Simulation summary

Task: estimate the r²SCAN result for the (10-10) surface of MgPdO2 (space group R-3m) (3.5 Å film).
Answer: electronic density of states near the Fermi level (within about 0.2 eV) 0.726 states/eV per atom

Q: What does GGA-PBE give for lithium manganese cobalt arsenide (Li2MnCoAs2) (space group P-4m2) (remark: doubtful)?
A: The electronic density of states near the Fermi level (within about 0.4 eV) is 0.556 states/eV per atom, the spin polarization around the Fermi energy is -3.78 % and the highest spin magnetic moment among all atomic sites is 2.384 Bohr magnetons.

Q: What does GGA-PBEsol give for a Ti_Sr (q = 0) center (20-fold site) in NaSr2LaTi4O12 (space group P-42m) (40-atom cell) (remark: doubtful: the moment doesn't fit the electron count, so bands are partly filled on this k-mesh)?
A: The calculated widest band gap in the vicinity of the Fermi level is 2.037 eV and the calculated energy gap between occupied and unoccupied states is 0.000 eV.

Q: What does GGA-PBE give for the tetragonal InTe (101) surface (11.0 Å film)?
A: The IP is 4.65 eV.

Q: What does PET-MAD-S 1.6 (machine-learned potential) give for AgGaNBr (space group R3m)?
A: The V/N is 17.3 Å3/atom.

Task: estimate the GGA-PBE result for titanium palladium germanide (TiPdGe) (space group P-62m).
Answer: unit-cell parameter a 6.651 Å, lattice parameter c 3.727 Å, mass per unit volume 7.918 g/cc, nearest-neighbor distance averaged over all atoms 2.583 Å and smallest interatomic separation 2.498 Å
Experimentally, it has a = 6.603, c = 3.7 Å (X-ray diffraction).

Task: estimate the rev-vdW-DF2 result for vanadium incorporated on the molybdenum sublattice (site 2 of 4) in Mo4S3Se5 (space group P3m1) (1 in 12) (remark: doubtful).
Answer: total spin magnetic moment of the cell 0.215 Bohr magnetons and highest spin magnetic moment among all atomic sites 0.101 Bohr magnetons

Task: estimate the DFT-LDA result for a sheet of GeBiSbTe4 (space group R3m) (1 layer) (remark: doubtful).
Answer: conduction band minimum below the vacuum level 4.37 eV

Task: estimate the PET-OMAD-S (machine-learned potential) result for AlSnN2Br (space group I-4m2).
Answer: polycrystalline shear modulus in the Voigt-Reuss-Hill approximation 60.29 GPa, Hill Young's modulus E_H 154.5 GPa, elastic constant C11 171.0 GPa, elastic constant C12 75.09 GPa, elastic constant C13 84.05 GPa and elastic constant C33 248.9 GPa

Task: estimate the r²SCAN result for the (100) surface of B3NP2 (space group Imm2) (4.5 Å film).
Answer: work function 5.82 eV

Task: estimate the GGA-PBE result for magnesium cadmium zinc oxide (Mg3CdZn2O6) (space group Cm).
Answer: unit-cell parameter a 12.16 Å, unit-cell edge length b 3.346 Å and lattice parameter c 7.903 Å

Task: estimate the GGA-PBE result for the orthorhombic PtSi (001) surface (14.8 Å film).
Answer: work function 4.75 eV
When PtSi (Pnma) is measured, the work function is 4.97 eV.

Q: What does SevenNet-0 (machine-learned potential) give for vanadium tungsten silicide (VW2Si6) (space group Fmmm)?
A: The polycrystalline shear modulus in the Voigt-Reuss-Hill approximation is 72.48 GPa and the Hill Young's modulus E_H is 195.8 GPa.

Task: estimate the PBE+D3(BJ) result for a Ga_Sn center in titanium tin telluride (TiSnTe4) (space group P3m1) (1 in 4).
Answer: electronic density of states near the Fermi level (within about 0.4 eV) 0.582 states/eV per atom

Task: estimate the r²SCAN result for a V_Si (q = 0) center (3-fold site) in SiC (space group C2/m) (48-atom cell, Si-rich).
Answer: E_f 3.14 eV

Q: What does r²SCAN give for tantalum niobium nitride (TaNb5N6) (space group R32)?
A: The unit-cell parameter a is 5.111 Å and the lattice parameter c is 17.27 Å.

Q: What does GGA-PBEsol give for In4PAsSb2 (space group P3m1) (under -0.75% of biaxial strain in the (0001) plane (on the ordered crystal's own axes))?
A: The calculated energy gap between occupied and unoccupied states is 0.000 eV.

Task: estimate the GGA-PBE result for the (0001) surface of TiW4 (space group R-3m) (9.2 Å film).
Answer: nearest-neighbor distance averaged over all atoms 2.608 Å, extent of the slab's atomic coordinates along the surface normal 7.723 Å and smallest interatomic separation 2.499 Å

Task: estimate the DFT-LDA result for a (010)-oriented surface of indium iodide (InI) (space group Cmcm) (12.4 Å film).
Answer: conduction band minimum below the vacuum level 3.46 eV

Task: estimate the PBE+D3 result for a sheet of Sn4SeS7 (space group P3m1) (1 layer) (remark: doubtful).
Answer: conduction band minimum below the vacuum level 5.30 eV

Q: What does GGA-PBEsol give for the Ti (110) surface (space group Fm-3m) (7.2 Å film)?
A: The electronic density of states near the Fermi level (within about 0.2 eV) is 1.638 states/eV per atom.

Q: What does GGA-PBE give for intermetallic Hg3Li (space group P6_3/mmc)?
A: The electronic density of states near the Fermi level (within about 0.4 eV) is 0.280 states/eV per atom.

Q: What does GGA-PBE give for the Ru (0001) surface (6.4 Å film)?
A: The electronic density of states near the Fermi level (within about 0.2 eV) is 0.913 states/eV per atom.

Q: What does DFT-LDA give for a (10-10)-oriented surface of molybdenum chromium nitride (Mo3CrN4) (space group P-3m1) (4.9 Å film) (remark: doubtful)?
A: The calculated band-gap energy is 0.00 eV.